Computed values

We ran MACE-MPA-0 (machine-learned potential) on RhCoZrMg (space group No. 111) and found that its atomic volume is 15.8 Å³ per atom. When Zn2BaSi (space group No. 194) is calculated with r²SCAN (remark: doubtful), the atomic volume is 23.5 Å³ per atom. We ran r²SCAN on Mo2InCsO8 (space group No. 164) and found that its atomic volume is 20.2 Å³ per atom. When Ir4MoHf5 (space group No. 123) is calculated with vdW-DF-cx, the atomic volume is 17.3 Å³ per atom. When CrHf4N5 (space group No. 166) is calculated with r²SCAN, the atomic volume is 11.0 Å³ per atom. We ran PBEsol+D3(BJ) on NaBrF6 (space group No. 166) and found that its atomic volume is 14.8 Å³ per atom. We ran AM05 on Ga2Cu2YBa (space group No. 164) and found that its atomic volume is 22.1 Å³ per atom. When Ba2HfOS3 (space group Immm) (+1% biaxial strain in the (001) plane) is calculated with GGA-PBEsol, the atomic volume is 24.0 Å³ per atom. We ran r²SCAN on Sn4AgPd (space group No. 123) and found that its atomic volume is 24.1 Å³ per atom. We ran r²SCAN on SnS2 (space group No. 227) (P = 3 GPa) and found that its atomic volume is 22.3 Å³ per atom. When InCu2SeS2 (space group No. 9) is calculated with GGA-PBEsol, the atomic volume is 20.4 Å³ per atom. We ran r2SCAN+D3(BJ) on CH3N3O2Se (space group No. 2) and found that its atomic volume is 11.6 Å³ per atom. We ran GGA-PBEsol on TaVSiC3 (space group No. 156) and found that its atomic volume is 11.8 Å³ per atom. When Rh4NiPdZn6 (space group I4/mmm) is calculated with r²SCAN, the atomic volume is 13.2 Å³ per atom. When CdNaF3 (space group No. 161) ([11-20] axis strained uniaxially by -2%) is calculated with HSE, the atomic volume is 14.6 Å³ per atom. We ran LDA on CI2Se4 (space group No. 33) (remark: doubtful: it relaxed to a cell whose proportions differ from the given one's by over 8%) and found that its atomic volume is 27.9 Å³ per atom. When Lu2La2Ge2O (space group No. 139) is calculated with SevenNet-0 (machine-learned potential), the atomic volume is 23.7 Å³ per atom. We ran optPBE-vdW on Nb5Se2 (space group I4/mmm) and found that its atomic volume is 19.6 Å³ per atom. When ordered Ge0.8125Si0.1875 (space group No. 160) is calculated with GGA-PBEsol, the atomic volume is 22.2 Å³ per atom. We ran GGA-PBEsol on ZrCa2S2Se2 (space group No. 139) (P = 2 GPa) and found that its atomic volume is 24.4 Å³ per atom. We ran r²SCAN on AlCoSi (space group No. 62) and found that its atomic volume is 13.3 Å³ per atom. We ran r²SCAN on AgK5O2Po (space group No. 123) and found that its atomic volume is 30.5 Å³ per atom. We ran MACE-MPA-0 (machine-learned potential) on BiNiBa4O8 (space group No. 65) ([001] axis strained uniaxially by +3%) and found that its atomic volume is 17.3 Å³ per atom. We ran HSE03 on alpha′-InAg3 and found that its atomic volume is 18.7 Å³ per atom. In experiments on it, the volume is 17.79 Å³/atom (diffraction). When ordered LaPtSi0.5Ge1.5 (space group No. 38) ([001] axis strained uniaxially by -3%) is calculated with PET-OMat-S (machine-learned potential), the atomic volume is 21.0 Å³ per atom. When CsPbI2Br (space group Pmmm) is calculated with GGA-PBEsol, the atomic volume is 43.7 Å³ per atom. Experimentally, CsPbI2Br (P21/m) has a volume of 48.16 Å³/atom (295 K, diffraction). We ran SevenNet-0 (machine-learned potential) on Rh5NiCu4 (space group P3m1) and found that its atomic volume is 13.2 Å³ per atom. We ran PET-OMat-S (machine-learned potential) on BeNa2GeS4 (space group I-4) and found that its atomic volume is 21.3 Å³ per atom. When C40 NbSi2 (space group P6222) is calculated with r2SCAN+rVV10, the atomic volume is 14.5 Å³ per atom. Measurements on it find a volume of 14.60 Å³/atom (diffraction). We ran MACE-MPA-0 (machine-learned potential) on Cr4Ru (space group I4/m) (-3% biaxial strain in the (100) plane) and found that its atomic volume is 11.8 Å³ per atom. We ran r2SCAN+D3(BJ) on VP2O6F2 (space group P-3) and found that its atomic volume is 12.4 Å³ per atom. We ran MACE-MPA-0 (machine-learned potential) on La2Mg2Sb2P (space group No. 139) and found that its atomic volume is 27.9 Å³ per atom.